PET-OMat-S (machine-learned potential) gives tetragonal SnNi$_{3}$ (I4/mmm) a C44 of 80.01 GPa, a polycrystalline Poisson's ratio ν (Hill average) of 0.331, a speed of sound (longitudinal, polycrystalline) of 5.051 km/s, a transverse sound velocity v$_{t}$ of the polycrystalline aggregate of 2.537 km/s and a Debye temperature from elastic constants of 360.9 K.
EAM (force field) predicts that tetragonal ZrMo$_{7}$ (P4/mmm) has a C44 of 106.2 GPa, a polycrystalline Poisson's ratio ν (Hill average) of 0.311, a speed of sound (longitudinal, polycrystalline) of 6.403 km/s, a transverse sound velocity v$_{t}$ of the polycrystalline aggregate of 3.352 km/s and a Debye temperature from elastic constants of 441.5 K.
PET-OMAD-S (machine-learned potential) predicts that hexagonal Zr$_{4}$CdC$_{3}$ (P6$_{3}$/mmc) has a C44 of 49.88 GPa, a polycrystalline Poisson's ratio ν (Hill average) of 0.267, a speed of sound (longitudinal, polycrystalline) of 5.620 km/s, a transverse sound velocity v$_{t}$ of the polycrystalline aggregate of 3.168 km/s and a Debye temperature from elastic constants of 422.0 K.
SevenNet-l3i5 (machine-learned potential) gives trigonal PdNi$_{2}$Au$_{2}$In (P3m1) a C44 of 11.86 GPa, a polycrystalline Poisson's ratio ν (Hill average) of 0.426, a speed of sound (longitudinal, polycrystalline) of 3.726 km/s, a transverse sound velocity v$_{t}$ of the polycrystalline aggregate of 1.334 km/s and a Debye temperature from elastic constants of 179.7 K.
MACE-MPA-0 (machine-learned potential) gives trigonal Y$_{2}$ZrP$_{3}$ (P$\bar{3}$m1) a C44 of 94.37 GPa, a polycrystalline Poisson's ratio ν (Hill average) of 0.216, a speed of sound (longitudinal, polycrystalline) of 6.487 km/s, a transverse sound velocity v$_{t}$ of the polycrystalline aggregate of 3.906 km/s and a Debye temperature from elastic constants of 465.4 K.
SevenNet-l3i5 (machine-learned potential) gives Ge4SSeTe2 (P4/mmm) a C44 of 19.41 GPa, a polycrystalline Poisson's ratio ν (Hill average) of 0.250, a speed of sound (longitudinal, polycrystalline) of 4.143 km/s, a transverse sound velocity v$_{t}$ of the polycrystalline aggregate of 2.392 km/s and a Debye temperature from elastic constants of 272.2 K.
MACE-MPA-0 (machine-learned potential) predicts that rhombohedral CaCoNi$_{2}$Ga$_{4}$ (R$\bar{3}$m) has a C44 of 42.04 GPa, a polycrystalline Poisson's ratio ν (Hill average) of 0.281, a speed of sound (longitudinal, polycrystalline) of 4.607 km/s, a transverse sound velocity v$_{t}$ of the polycrystalline aggregate of 2.542 km/s and a Debye temperature from elastic constants of 335.0 K.
DFT-PBEsol predicts that cubic USn$_{3}$ (Pm$\bar{3}$m) (remark: not the ground state) has a C44 of 57.27 GPa, a polycrystalline Poisson's ratio ν (Hill average) of 0.287, a speed of sound (longitudinal, polycrystalline) of 3.606 km/s, a transverse sound velocity v$_{t}$ of the polycrystalline aggregate of 1.970 km/s and a Debye temperature from elastic constants of 228.6 K. As measured, it has a Debye temperature of 196 K (Cu3Au type, calorimetric, specific heat).
MACE-MPA-0 (machine-learned potential) gives rhombohedral Ba$_{2}$SrIn$_{3}$Ge$_{3}$H$_{3}$ (R3) a C44 of 30.06 GPa, a polycrystalline Poisson's ratio ν (Hill average) of 0.234, a speed of sound (longitudinal, polycrystalline) of 3.519 km/s, a transverse sound velocity v$_{t}$ of the polycrystalline aggregate of 2.072 km/s and a Debye temperature from elastic constants of 239.9 K.
MACE-MPA-0 (machine-learned potential) gives trigonal Li$_{7}$Ag$_{2}$ (P$\bar{3}$1m) a C44 of 8.31 GPa, a polycrystalline Poisson's ratio ν (Hill average) of 0.357, a speed of sound (longitudinal, polycrystalline) of 3.681 km/s, a transverse sound velocity v$_{t}$ of the polycrystalline aggregate of 1.736 km/s and a Debye temperature from elastic constants of 222.9 K.
PET-MAD-S 1.6 (machine-learned potential) predicts that Ba2IrRhAs2F2 (P-4m2) has a C44 of 35.87 GPa, a polycrystalline Poisson's ratio ν (Hill average) of 0.297, a speed of sound (longitudinal, polycrystalline) of 3.797 km/s, a transverse sound velocity v$_{t}$ of the polycrystalline aggregate of 2.040 km/s and a Debye temperature from elastic constants of 247.7 K.
vdW-DF-cx gives β-cobalt aluminide a C44 of 149.7 GPa, a polycrystalline Poisson's ratio ν (Hill average) of 0.246, a speed of sound (longitudinal, polycrystalline) of 7.401 km/s, a transverse sound velocity v$_{t}$ of the polycrystalline aggregate of 4.297 km/s and a Debye temperature from elastic constants of 632.1 K. Experimentally, it has a Debye temperature of 630 K (calorimetric, adiabatic low-temperature calorimetry).